First-principles data

SevenNet-0 (machine-learned potential) predicts that BiVO4 (bismuth vanadate) (space group I41/a) (in the YVO4 lattice) (remark: without LO-TO splitting) has a highest optical phonon frequency at Γ of 773 cm⁻¹. Measurements on unstrained BiVO4 (monoclinic scheelite (clinobisvanite), C2/c) find a highest zone-centre phonon of 826 cm⁻¹ (powder, Raman spectroscopy).
MACE-MPA-0 (machine-learned potential) predicts that Cu1 Li1 Pd6 Pt4 (space group I4/mmm) (remark: without LO-TO splitting) has a highest optical phonon frequency at Γ of 401 cm⁻¹.
PBEsol gives hexagonal CoNiP (space group P-62m) (remark: without LO-TO splitting) a highest optical phonon frequency at Γ of 446 cm⁻¹.
r2SCAN predicts that Hf1 S4 Sr2 (space group Pbam) (+0.5% uniaxial strain parallel to [010]) (remark: without LO-TO splitting) has a highest optical phonon frequency at Γ of 337 cm⁻¹.
r2SCAN gives Co2 Fe1 N1 Pd1 (space group P4/mmm) (remark: without LO-TO splitting) a highest optical phonon frequency at Γ of 661 cm⁻¹.
PBEsol gives Al3 Cu1 Ni1 Pt1 Zr3 (space group P-6) (remark: without LO-TO splitting) a highest optical phonon frequency at Γ of 350 cm⁻¹.
MACE-MPA-0 (machine-learned potential) gives Hf1 Ta4 (space group C2/m) (remark: without LO-TO splitting) a highest optical phonon frequency at Γ of 122 cm⁻¹.
vdW-DF3-opt1 gives Ca3 In1 N1 (space group Pm-3m) (remark: without LO-TO splitting) a highest optical phonon frequency at Γ of 284 cm⁻¹.
PBEsol gives Ag1 Ni2 Pd1 Sn2 (space group Cmmm) (remark: without LO-TO splitting) a highest optical phonon frequency at Γ of 249 cm⁻¹.
PBEsol gives Lu4 S1 Se5 (space group P-1) (in the Y4Se5S lattice) (remark: without LO-TO splitting) a highest optical phonon frequency at Γ of 247 cm⁻¹.
PBEsol predicts that Ag1 Rh2 Si1 (space group P4/mmm) (remark: without LO-TO splitting) has a highest optical phonon frequency at Γ of 373 cm⁻¹.
PET-OMAD-S (machine-learned potential) predicts that In1 Zr3 (space group P63/mmc) (remark: without LO-TO splitting) has a highest optical phonon frequency at Γ of 193 cm⁻¹.
GFN1-xTB (tight binding) gives Ge3 Si1 (space group R3m) ((0001) plane strained biaxially by -3%) (remark: without LO-TO splitting) a highest optical phonon frequency at Γ of 353 cm⁻¹.
MACE-MPA-0 (machine-learned potential) predicts that In3SbTe2 (IST) (space group I4/mmm) (remark: without LO-TO splitting) has a highest optical phonon frequency at Γ of 104 cm⁻¹.
SevenNet-0 (machine-learned potential) predicts that Al1 Ni4 P1 Zn1 (space group P4/mmm) (remark: without LO-TO splitting) has a highest optical phonon frequency at Γ of 310 cm⁻¹.
PBEsol predicts that rhombohedral barium titanate ((11-20) plane strained biaxially by -1.6%) (remark: without LO-TO splitting) has a highest optical phonon frequency at Γ of 499 cm⁻¹. Experimentally, unstrained BaTiO3 (R3m) has a highest zone-centre phonon of 522 cm⁻¹ (single crystal, Raman scattering).